DFT results

DFT (r2SCAN) predicts that Ag₃AlGa₂O₆ [C2/m] has a mean electron effective mass of 0.40 m_e.

DFT-LDA gives LiYS₂ [I4₁/amd] a volume of 19.2 Å³/atom.

DFT (PBEsol) predicts that Cs2LiInCl6 [P-3m1] has a volume of 28.1 Å³/atom. In the lab, Cs2LiInCl6 (R-3m) shows a volume of 28.02 Å³/atom (diffraction).

DFT (PBEsol) predicts that cubic perovskite BaNbO3 [Pm-3m] has a density of states within about 0.4 eV of the Fermi level of 0.248 states/eV per atom.